Gd2S3-type yttrium sesquioxide, -2% strain applied along the [010] axis
functional: r2SCAN
volume per atom: 12.7 A^3/atom
observed: unstrained Y2O3 (Ia-3): volume = 14.81 Å³/atom (diffraction)

BeMg3S2Te2 (R3m)
functional: r2SCAN
directional harmonic mean hole mass ⟨1/m_h*⟩⁻¹: 0.480 m0
isotropic shear modulus μ (Hill approximation): 20.33 GPa
E_VRH: 53.85 GPa
elastic stiffness coefficient c11: 84.64 GPa
elastic stiffness coefficient c12: 34.68 GPa

tetragonal BaMn2Si2 (barium manganese silicide) (I4/mmm)
functional: HSE12
remark: doubtful: it relaxed to a cell whose proportions differ from the given one's by over 8%
volume per atom: 21.9 A^3/atom

SrPbTeO6 (P312)
functional: r2SCAN
volume per atom: 15.3 A^3/atom

triclinic C2H6N10S2 (P-1), under 4.5 GPa
functional: r2SCAN+D3(BJ)
lattice parameter along the a axis: 5.425 Å
lattice constant b: 5.442 Å
lattice constant c: 6.698 Å
mass per unit volume: 2.155 g/cm3
avg. NN distance r_NN: 1.248 Å
shortest N–neighbor distance in the first coordination shell: 1.036 Å

HfTi3P2 (I4mm)
functional: LDA
mean density of states in a window of roughly ±0.2 eV centred on E_F: 0.569 states/eV per atom

tetragonal SnCs2Cl4I2 (I4/mmm)
functional: PET-MAD-S 1.6+D3(BJ) (machine-learned potential)
enthalpy of formation: -1.68 eV per atom

SnH2Br2 (C2/c)
functional: r2SCAN+D3(BJ)
mean bond length between the Sn site and its 2 nearest neighbours: 1.685 Å

spinel Ti2MgO4, +2.4% axial strain along [111] at fixed cross-section
functional: r2SCAN
avg. NN distance r_NN: 1.998 Å
shortest Ti–neighbor distance in the first coordination shell: 2.060 Å
maximum distance from Ti to its first-shell neighbors: 2.064 Å

tetragonal Mo2RhAl intermetallic (P4/mmm)
functional: MACE-MPA-0 (machine-learned potential)
enthalpy of formation: -0.16 eV per atom

C14H4S12 (P-1)
functional: HISS
calculated smallest direct gap: 2.423 eV

La3CeCu2O8 (Amm2), at 6 GPa
functional: PBEsol
volume per atom: 13.1 A^3/atom